- CrOF [No. 29]: r²SCAN+rVV10 formation energy -2.7 eV per atom
- ZnGeN2 [P-42c]: r²SCAN formation energy -0.3 eV per atom
- MnSn(BO3)2 [No. 148]: HSE06 theoretical band gap 4.1 eV
- NiFe2F6 [No. 12]: r²SCAN+U formation energy -2.4 eV per atom
- V2FeP3 [No. 167]: r²SCAN largest atomic moment 2.39 μB, magnetisation 0.00 T, size of the spin polarisation at Fermi level 0.0 %
- RbVNiAs2 [No. 129]: r²SCAN magnetic moment 0.0 μB per atom
- Ag5Mn4O10 [No. 1]: r²SCAN+U volume 12 Å³ per atom
- TbGa2 [No. 191]: PBE formation energy -0.7 eV per atom; vs lab value: formation enthalpy -216.9 kJ/mol (high-temperature direct synthesis calorimetry)
- ErCrO4 [No. 141]: r²SCAN+U (remark: 4f moments left out) magnetic moment 0.2 μB per atom
- Sc2CSe [No. 166]: r²SCAN+rVV10 volume 16 Å³ per atom
- CaAu2Be2 [I4/mmm]: r²SCAN volume 17 Å³ per atom
- Tl2WF6 [No. 139]: r²SCAN+rVV10 volume 17 Å³ per atom
- Na2RuOsO6 [No. 148]: r²SCAN density 6.65 g/cm³, energy above competing phases 15 meV/atom, cohesive energy 4.78 eV/atom
- Dy2O2Te [No. 139]: r²SCAN+rVV10 density 8.59 g/cm³, energy above competing phases -145 meV/atom
- Na2CN2 [No. 12]: r²SCAN volume 13 Å³ per atom
- Ca2OsH6 [Fm-3m]: HSE06 theoretical least direct gap 4.00 eV
- CoScF6 [No. 14]: r²SCAN+U lead of parallel spins over the best other order -114 meV per magnetic atom
- LiPd4P2 [No. 65]: r²SCAN+rVV10 magnetic moment 0.0 μB per atom
- Sb2SeS2 [No. 4]: HSE06 theoretical least direct gap 1.86 eV; vs lab value: Sb2SeS2 (alloy, Pnma): band gap 1.42 eV (film, optical transmission)
- Li2CO3 [Cmc21]: DD-r²SCANH excess of the least direct gap over the band gap by DD-r2SCANH 0.25 eV
- Ca5La2C [No. 166]: PBE formation energy 0.0 eV per atom
- Tl2VF5 [No. 123]: r²SCAN+U volume 19 Å³ per atom
- KRh3Te3 [No. 71]: r²SCAN+rVV10 formation energy -0.4 eV per atom
- HgInAlTe4 [No. 82]: HSE06 magnetic moment 0.0 μB per atom
- KFe(CN)3 [Fm-3m]: r²SCAN+rVV10 density 2.38 g/cm³, energy above competing phases 80 meV/atom, cohesive energy 5.59 eV/atom
- La2Al3I15 [No. 155]: r²SCAN formation energy -1.2 eV per atom
- Rb2LiGdBr6 [Fm-3m]: PBE density 3.91 g/cm³, energy above competing phases 13 meV/atom, cohesive energy 3.31 eV/atom
- BiInTe3 [No. 156]: rev-vdW-DF2 theoretical excess of a free layer's least direct gap over its band gap 0.11 eV, depth of a free layer's highest filled level below the vacuum's 5.30 eV, step in the vacuum level across a free layer 0.79 eV, theoretical excess of a free layer's band gap over the crystal's 0.20 eV, net moment of a free layer 0 μB per nm²
- ordered Ge0.5Si0.5H [No. 198], start: r²SCAN: G0W0 from r²SCAN least direct gap by G0W0 from r2SCAN 4.21 eV, excess of the least direct gap over the band gap by G0W0 from r2SCAN 0.06 eV
- MnCo3C [No. 221]: r²SCAN density 7.68 g/cm³, cohesive energy 4.98 eV/atom, states at Fermi level 0.46 per eV per atom
- VNi3 [I4/mmm]: r²SCAN volume 11 Å³ per atom
- FeNiSb4 [No. 10]: r²SCAN volume 21 Å³ per atom